{"formula": "orthorhombic ordered Sc0.75Al0.25N", "sg": "Cmmm", "xc": "DFT-LDA", "V/N [A^3/atom]": 10.3}
{"formula": "CoNi4Al7", "sg": "P2/m", "case": "at 4 GPa", "xc": "PET-MAD-S 1.6 (machine-learned potential)", "V/N [A^3/atom]": 13.9}
{"formula": "Ag5SnPbO6", "sg": "P312", "case": "-2.25% uniaxial strain along [11-20]", "xc": "DFT-LDA", "electronic density of states near the Fermi level (within about 0.4 eV) [states/eV per atom]": 0.124}
{"formula": "monoclinic O4 Ru1 V1", "sg": "P2_1/c", "case": "biaxially strained by -1% in the (001) plane", "xc": "GGA-PBEsol", "V/N [A^3/atom]": 9.0}
{"formula": "orthorhombic Co1 Fe2 Mn1", "sg": "Cmmm", "case": "+4.5% biaxial strain parallel to (100), zero out-of-plane strain", "xc": "GGA-PBEsol", "electronic density of states near the Fermi level (within about 0.2 eV) [states/eV per atom]": 1.142, "average vF [10⁵ m/s]": 2.434, "spin polarization ratio near the Fermi energy [%]": 18.24, "largest local spin magnetic moment μ_spin [μB]": 2.514, "mean biaxial stress (tension positive) [GPa]": 18.00}
{"formula": "tetragonal ordered Ba0.5Sr0.5TiO3", "sg": "I4mm", "case": "+1% axial strain in the [100] direction", "xc": "rigid-ion Morse (force field)", "remark": "doubtful", "strain energy [meV atom⁻¹]": 0.934, "σ_uniaxial (tensile > 0) [GPa]": 2.373}
{"formula": "In2AuSb3", "sg": "Cc", "xc": "PET-OMat-S (machine-learned potential)", "ΔEf [eV per atom]": 0.00}
{"formula": "hexagonal diamond tin", "sg": "P6_3/mmc", "xc": "PET-OMat-S (machine-learned potential)", "remark": "without LO-TO splitting", "maximum zone-center phonon frequency (no LO-TO splitting) [cm⁻¹]": 180, "measured": "Sn (beta-Sn, body-centred tetragonal, I41/amd): highest zone-centre phonon 125.1 cm⁻¹ (300 K, Raman scattering)"}
{"formula": "hexagonal tungsten disilicide", "sg": "P6/mmm", "xc": "WC", "V/N [A^3/atom]": 14.0, "measured": "WSi2 (I4/mmm): volume 13.48 Å³/atom (diffraction)"}
{"formula": "monoclinic Br4 P4 V5", "sg": "Cm", "case": "biaxially strained by -1% in the (001) plane", "xc": "GGA-PBE", "unit-cell parameter a [Å]": 11.90, "lattice parameter b [Å]": 6.685, "lattice constant c [Å]": 8.409, "ρ [g/cc]": 4.805, "average nearest-neighbor distance [Å]": 2.392, "shortest P nearest-neighbour distance [Å]": 2.265}
{"formula": "trigonal Al1 As1 In2 N2", "sg": "P3m1", "xc": "GGA-PBEsol", "ΔEf [eV per atom]": -0.13}
{"formula": "cubic manganese selenide", "sg": "F-43m", "case": "ferromagnetic", "xc": "DFT-LDA", "net spin moment [μ_B/atom]": 2.16}
{"formula": "tetragonal Al2 Ga3 In1 N6", "sg": "P-4m2", "case": "biaxially strained by -2.25% in the (110) plane", "xc": "DFT-LDA", "calculated energy band gap [eV]": 1.59}
{"formula": "β-MnO2", "sg": "P42/mnm", "case": "-1.2% biaxial strain in the (001) plane", "xc": "HSE", "remark": "doubtful: differences from other cells or methods may come from unequal k-meshes, smearings or other settings", "largest local spin magnetic moment μ_spin [μB]": 2.503, "measured": "unstrained MnO2 (rutile, P42/mnm): ordered moment 2.34 μB (for Mn, neutron scattering)"}
{"formula": "rhombohedral ordered AlAs0.25Sb0.75", "sg": "R3m", "xc": "GGA-PBE", "incompressibility [GPa]": 52}
{"formula": "hexagonal indium monotelluride", "sg": "P-6m2", "xc": "CHGNet 0.3.0+D3(BJ) (machine-learned potential)", "remark": "doubtful: it relaxed to a cell whose proportions differ from the given one's by over 8%; without LO-TO splitting", "maximum zone-center phonon frequency (no LO-TO splitting) [cm⁻¹]": 176}